First-principles data

We ran vdW-DF on CuMnSn (Pnma, No. 62) and found that its net spin moment is 1.14 μ_B/atom.

We ran PBEsol+SOC on CoF6Sn (R-3, No. 148) and found that its net spin moment is 0.37 μ_B/atom.

We ran optPBE-vdW on Co2Ni8PdPt (C2/m, No. 12) and found that its net spin moment is 0.75 μ_B/atom.

We ran HSE06 on Co3Mo2Ru7 (Pm, No. 6) (sheared by +4.5% between the [100] and [010] axes) and found that its net spin moment is 0.37 μ_B/atom.

We ran r2SCAN on AlB2Fe2 (Cmmm, No. 65) (UUD spin structure) and found that its net spin moment is 0.17 μ_B/atom. When AlB2Fe2 (orthorhombic AlB2Fe2 type, Cmmm) is measured, the saturation moment per atom is 0.5 μB (powder, SQUID magnetometry).

We ran r2SCAN on K3LuMn2O7 (P6_3/mmc, No. 194) and found that its net spin moment is 0.46 μ_B/atom.

When TiMnCo6 (P4/mmm) (+1.5% biaxial strain in the (001) plane, other dimensions held) is calculated with LDA, the net spin moment is 0.00 μ_B/atom.

We ran LAK on NdGaO3 (Pnma) (+2% biaxial strain in the (001) plane) and found that its net spin moment is 0.60 μ_B/atom.

We ran PBEsol on CuMg4O5 (I4/m, No. 87) and found that its net spin moment is 0.03 μ_B/atom.

We ran AM05+SOC on CoFe3Pt2 (C2/m, No. 12) and found that its net spin moment is 1.71 μ_B/atom.

We ran rev-vdW-DF2 on Cr2MnO8 (P-3, No. 147) (120° spin-spiral state) and found that its net spin moment is 0.00 μ_B/atom.

We ran HSE06 on BaEr2NiO5 (Immm, No. 71) and found that its net spin moment is 0.89 μ_B/atom.

We ran PBEsol on Co5MoTaW (Amm2, No. 38) and found that its net spin moment is 0.12 μ_B/atom.

We ran MS-PBEl on B4Mn2W (Immm, No. 71) and found that its net spin moment is 0.52 μ_B/atom.

We ran PBEsol on MnPd4Cu3Ni (Fmm2) (at 4 GPa) and found that its net spin moment is 0.51 μ_B/atom.

We ran r²SCAN+rVV10 on Nb2VSnSe8 (P3m1) and found that its net spin moment is 0.13 μ_B/atom.

We ran PBEsol+SOC on Ge2Ni2Np (P4/mmm, No. 123) (under uniaxial strain of +1.5% in the [001] direction, other dimensions fixed) and found that its net spin moment is 0.01 μ_B/atom.

We ran LDA on AlCoPt4Ru2 (P4/mmm, No. 123) (in the Ru2CoPt4Cu lattice) and found that its net spin moment is 0.28 μ_B/atom.

When CuMn4Pt3 (I4/mmm, No. 139) (P = 15 GPa) is calculated with PBEsol+SOC (remark: doubtful), the net spin moment is 1.17 μ_B/atom.

We ran vdW-DF on Co2GaPd8 (C2/m, No. 12) and found that its net spin moment is 0.49 μ_B/atom.

When GeNi7 (P-6m2, No. 187) is calculated with HSE06, the net spin moment is 0.65 μ_B/atom.

We ran HSE06 on F3GaV (Pm-3m, No. 221) ((001) biaxial strain, ε = +2%) and found that its net spin moment is 0.00 μ_B/atom.

When Ba2SrMnO6 (Fm-3m) is calculated with HSE06, the net spin moment is 0.10 μ_B/atom.

When CsNpAgS3 (Cmcm) (+2.4% biaxial strain in the (001) plane) is calculated with HSE06, the net spin moment is 0.50 μ_B/atom.

When Fe2GeO4 (Fd-3m, No. 227) (-3% biaxial strain parallel to (111), zero out-of-plane strain) is calculated with r2SCAN, the net spin moment is 1.14 μ_B/atom.

When Ir6MnMo (P-6m2, No. 187) (UUD spin structure) is calculated with PBEsol, the net spin moment is 0.12 μ_B/atom.

When BiMn2Pd12Sb (I4/mmm, No. 139) (ferromagnetic (101) planes stacked antiferromagnetically) is calculated with r2SCAN, the net spin moment is 0.00 μ_B/atom.

When SnU (R-3m, No. 166) (uniaxial strain ∥ [0001]: +1.6%) is calculated with LDA, the net spin moment is 0.87 μ_B/atom.

When Pb2MnGa2O6 (R-3m) (at 5 GPa) is calculated with SCAN, the net spin moment is 0.42 μ_B/atom.

We ran BEEF-vdW on Pt2Se10SnV2 (Cm, No. 8) and found that its net spin moment is 0.16 μ_B/atom.

When BFe3 (I-42m, No. 121) ((001) biaxial strain, ε = +1.5%) is calculated with r2SCAN, the net spin moment is 1.71 μ_B/atom.

We ran OFR2 on Cr5CsS8 (C2/m, No. 12) (P = 0.5 GPa) and found that its net spin moment is 1.07 μ_B/atom.